Simulation summary

Within WC, Co3N4 (Fd-3m) (remark: doubtful: it includes the strain energy of another functional's geometry) is found to have a formation energy of 0.3 eV per atom.
Within r²SCAN, the tantalum niobium carbide TaNbC2 (P-6m2) (+0.75% biaxial strain in the (10-10) plane) (remark: doubtful: it includes the strain energy of another functional's geometry) is found to have an energy relative to the unstrained cell of -1.334 meV/atom.
Within r²SCAN, an atomically thin sheet of GaIn4AlTe3Se3 (-0.75% biaxial strain in its plane) is found to have an electron effective mass of 0.17 electron masses.
Within PBEsol, Cd3SeTe2 (Immm) is found to have a volume of 25 Å³ per atom.
the hafnium zirconium titanium selenide HfZr2TiSe8 (P-4m2) was studied in PBE, where its density equals 6.118 g/cm³, its mean distance to the nearest neighbour equals 2.665 Å, its lattice constant a equals 4.599 Å, its lattice constant c equals 13.35 Å and its mean distance from the Se site to its 2 nearest neighbours equals 2.665 Å.
ScNbCo2Sb2 (R3m) was studied in LDA, where its calculated band gap equals 0.9 eV.
Within PBEsol, NbRh2 intermetallic (P6422) (at 4.5 GPa) is found to have a density of states within about 0.2 eV of the Fermi level of 0.906 states/eV per atom.
Mn2CrPO7 (Cm) was studied in PBE+U, where its magnetic moment equals 1.0 μB per atom.
Within GW (G0W0@PBE), TiCdPAs (R3m) is found to have a calculated band gap of 1.4 eV.
Within MACE-MPA-0 (machine-learned potential), the tin phosphide Sn2P (I41/amd) is found to have an elastic constant C44 of 12.51 GPa.
SrSiSb2 (P3m1) was studied in MACE-MPA-0 (machine-learned potential) (remark: doubtful: it relaxed to a cell whose proportions differ from the given one's by over 8%), where its formation energy equals 0.0 eV per atom.
Within PBE, the cesium silver lanthanum chloride Cs2AgLaCl6 (Fm-3m) is found to have a shear modulus (Hill average) of 6.10 GPa, a Young's modulus (Hill average) of 16.74 GPa, an elastic constant C11 of 29.40 GPa, an elastic constant C12 of 17.96 GPa and an elastic constant C44 of 6.37 GPa.
Within PET-OMat-S (machine-learned potential), fcc Sn is found to have a shear modulus (Hill average) of 7.54 GPa, a Young's modulus (Hill average) of 21.47 GPa, an elastic constant C11 of 51.66 GPa, an elastic constant C12 of 43.89 GPa and an elastic constant C44 of 11.73 GPa. When Sn (I41/amd) is measured, the shear modulus is 18.4 GPa (cast). When Sn (β, I41/amd) is measured, the Young's modulus is 49.9 GPa (293 K).
SnSeTe (P-3m1) was studied in LDA, where its density of states within about 0.2 eV of the Fermi level equals 0.471 states/eV per atom.
LiAuGa2 intermetallic (Fm-3m) (on the lattice of LiIrGa2) was studied in PBEsol, where its elastic constant C44 equals 69.33 GPa and its Poisson's ratio (Hill average) equals 0.426.
SnRb2BrClI4 (I4mm) was studied in PBE, where its volume equals 43 Å³ per atom.
Within optB88-vdW, double perovskite Cs2NaScCl6 (Fm-3m) (remark: doubtful) is found to have a hole mass (harmonic mean over directions) of 1.688 m_e.
the cobalt iridium nickel silicide CoIr2NiSi4 (Pm) (-1.5% biaxial strain in the (001) plane, other dimensions held) was studied in PBEsol, where its calculated band gap equals 0.0 eV.
Within PBEsol, the copper oxide Cu2O3 (Pn-3m) (on the lattice of Ag2O3) is found to have a density of states within about 0.2 eV of the Fermi level of 1.106 states/eV per atom and a largest spin moment on one atom of 0.000 μB.
Within PBE, the barium tin zirconium oxide BaSnZr2O6 (Pmm2) (-2.4% biaxial strain in the (010) plane) is found to have a volume of 15 Å³ per atom.
W3MoS6Te2 (Pm) (+0.75% biaxial strain in the (001) plane) was studied in r²SCAN+D3(BJ), where its longest distance from Mo to its first shell of neighbours equals 2.705 Å and its strain normal to the (001) plane equals -0.322 %.
HfSiC2 (P3m1) was studied in PBE0@PBE, where its calculated band gap equals 2.4 eV.
the strontium titanium zirconium oxide Sr2TiZrO6 (Fm-3m) was studied in PBEsol, where its volume equals 13 Å³ per atom.
Within PBE, a sheet of CdBrI (+0.8% biaxial strain in its plane) is found to have an energy relative to the unstrained cell of 0.652 meV/atom and a mean in-plane stress, positive in tension of 0.263 N/m.
Within PBE, MgCdSSe (P3m1) (-0.75% biaxial strain in the (0001) plane) is found to have a volume of 26 Å³ per atom.
the hafnium zirconium tin oxide Hf2ZrSnO8 (C2/m) was studied in LDA (VWN), where its electron effective mass equals 1.25 electron masses.
Within optB86b-vdW, Mo3NbC2N2 (P3m1) is found to have a density of states within about 0.2 eV of the Fermi level of 0.337 states/eV per atom.
GeO2 (R32) was studied in PET-OMAD-S (machine-learned potential) (remark: without LO-TO splitting), where its highest zone-center phonon equals 951 cm⁻¹. Experimentally, GeO2 (rutile, P42/mnm) has a highest zone-centre phonon of 870 cm⁻¹ (single crystal, nonpolarized backscattering Raman).
Within PBEsol, Zr10AlGaSi6 (P-31m) is found to have a formation energy of -0.8 eV per atom.
CaZn5 intermetallic (P6/mmm) was studied in PBEsol, where its density of states within about 0.2 eV of the Fermi level equals 0.334 states/eV per atom, its Drude plasma energy (mean over directions) equals 6.194 eV, its Drude plasma energy (in the basal plane) equals 5.924 eV, its Drude plasma energy (along c) equals 6.700 eV, its resistivity times mean free path, ρλ (mean over directions) equals 11.87 10⁻¹⁶ Ω m² and its resistivity times mean free path, ρλ (in the basal plane) equals 12.27 10⁻¹⁶ Ω m².
Within SevenNet-0+D3(BJ) (machine-learned potential), the strontium aluminum hafnium oxide SrAl2HfO6 (Imm2) (remark: without LO-TO splitting) is found to have a highest zone-center phonon of 783 cm⁻¹.
Within LAK, InC (P63mc) is found to have a density of states within about 0.2 eV of the Fermi level of 0.719 states/eV per atom and a mean Fermi velocity of 4.566 10⁵ m/s.